compound & symmetry & system & functional & remark & theoretical band gap [eV] & experiment \\
\hline
GaN & - & film with its surfaces parallel to the (110) planes, ~10 Å thick, outermost Ga replaced by Al & r2SCAN+D3(BJ) & - & 2.23 & - \\
Sb$_2$S$_3$ & - & atomically thin sheet & SCAN & - & 1.39 & - \\
ordered Hf$_{0.5}$Zr$_{0.25}$Ti$_{0.25}$O$_2$ & #111 & - & HSE06 & - & 5.09 & - \\
ordered Bi$_2$S$_{2.5}$Te$_{0.5}$ & #12 & - & HSE06 & - & 1.19 & - \\
SnPt2S2Te3Se & - & sheet & HSE06 & - & 1.77 & - \\
ordered Sc$_{0.5}$In$_{0.5}$N (110) surface & #123 & t$_{film}$ = 9.1 Å & SCAN & - & 0.25 & - \\
K2RbBi & Fm-3m & - & PBE0 & - & 1.36 & - \\
tetragonal TlSe & I4/mcm & (101) surface, 8.1 Å film & PBE0@PBE & - & 2.26 & bulk TlSe (I4/mcm): band gap = 0.74 eV (298 K) \\
HfSSe & P2/m & - & PBE+D3(BJ) & - & 0.39 & - \\
ZnSiO$_3$ (100) surface & #12 & t$_{film}$ = 17.6 Å & HSE06@PBE & - & 3.33 & - \\
Na$_2$PdAs$_2$ & #63 & - & HSE06 & - & 1.00 & - \\
cadmoselite (CdSe) & - & - & HSEsol & - & 1.60 & band gap = 1.75 eV (298 K) \\
InGaN2 & - & (11-20) film, about 8 Å thick (on the ordered crystal's own axes) & PBEsol & - & 0.76 & - \\
Pt$_3$IrSi$_4$ & #8 & - & r2SCAN & - & 0.00 & - \\
RhTaO$_4$ (110) surface & #109 & t$_{film}$ = 7.1 Å & HSE06@PBE & - & 2.09 & - \\
Cs2AgInCl6 double perovskite & - & - & HSE06 & - & 2.29 & - \\
rutile GeO$_2$ (101) surface & - & t$_{film}$ = 7.2 Å & HSE06@PBE & - & 2.85 & bulk GeO2 (rutile, P42/mnm): band gap = 4.6 eV \\
CrF$_3$ (10-10) surface & #167 & t$_{film}$ = 7.1 Å & AM05 & - & 0.28 & - \\
SbAsO$_4$ & #11 & atomically thin sheet, 2-layer-thick film & HSE06@PBE & - & 4.80 & - \\
rock salt AgCl & - & - & PBEsol & - & 0.74 & band gap = 3.2 eV (rock-salt, 300 K, indirect) \\
CrGaS$_2$Br$_2$ & #25 & atomically thin sheet, number of layers: 1 & rev-vdW-DF2 & - & 0.41 & - \\
Cu$_2$ScN$_2$I (100) surface & #119 & t$_{film}$ = 8.1 Å & PBE & - & 0.00 & - \\
vulcanite CuTe & - & - & r2SCAN & - & 0.00 & - \\
Bi2Te2Se & R-3m & - & PBE+D4 & doubtful: the gap is so narrow that the bands may be crossed or inverted & 0.03 & band gap = 0.3 eV (n-type) \\
Zr$_2$CN (010) surface & #12 & t$_{film}$ = 8.2 Å & PBE & - & 0.00 & - \\
ordered Zn$_{0.5}$Cd$_{0.5}$Te (110) surface & #122 & t$_{film}$ = 8.9 Å & PBE0@PBE & - & 3.08 & - \\
wurtzite ZnSe (10-10) surface & - & t$_{film}$ = 3.5 Å & HSE06@PBE & - & 3.30 & bulk ZnSe (wurtzite, P63mc): band gap = 2.8 eV \\
YPO$_4$ & - & film with its surfaces parallel to the (100) planes, ~10 Å thick & LDA & - & 4.99 & - \\
cubic BaTiO$_3$ & - & - & HSEsol & - & 3.14 & band gap = 3.41 eV (thermal gap from high-temperature equilibrium conductivity (above 600 C), conductivity minimum vs PO2) \\
cubic K2SiF6 & Fm-3m & (110) surface, 11.4 Å film & PBEsol & - & 6.97 & bulk K2SiF6 (Fm-3m): optical gap = 9.6 eV (powder, 7.3 K, exciton peak in synchrotron VUV luminescence excitation spectrum) \\
MgO & Fm-3m & (110) surface, 9.0 Å film & PBE0@PBE & - & 4.32 & bulk MgO (Fm-3m): band gap = 7.8 eV \\
Li2TaNbO6 & R3 & - & GLLB-SC & - & 6.15 & - \\